Simulation summary

Task: estimate the RPBE result for the intermetallic CoNi7 (111) surface (space group Fm-3m, #225).
Answer: RPBE adsorption energy of H -0.38 eV, energy of adsorption of OH (GGA-RPBE) 0.09 eV and RPBE adsorption energy of H relative to that of OH -0.47 eV

Task: estimate the PET-MAD corrected by r²SCAN+U, by classical dynamics result for rutile O2Ti (element: O, temperature: 1200, vacancies: 2) (remark: from simulated cells that differ widely).
Answer: log₁₀ D*(O) (value or upper bound, 1200 K, 2% O vacancies, MD with a DFT-corrected MLIP) -8.45 cm²/s, logarithm of the oxygen ion conductivity (or its upper limit) at 1200 K with 2% vacancies on the oxygen sublattice -2.87 log₁₀ of S/cm and Arrhenius barrier E_act for O diffusion at a vacancy fraction of 2% on O sites, by MD with a DFT-corrected force field 1.06 eV

Q: What does HSE06 hybrid DFT give for intermetallic TaIrSn (space group P42/mmc, #131)?
A: The calculated direct gap E_g^dir is 1.22 eV.
Experiment gives TaIrSn (F-43m) a smallest direct gap of 2.4 eV (powder, diffuse reflectance).

Task: estimate the a learned potential (on structures that it relaxed and DFT didn't) result for cubic O2Zn (ion: O, by: vacancy, charge: 0, directions: 3).
Answer: migration barrier for O by vacancies in a neutral cell in all three directions, by a learned potential 1.99 eV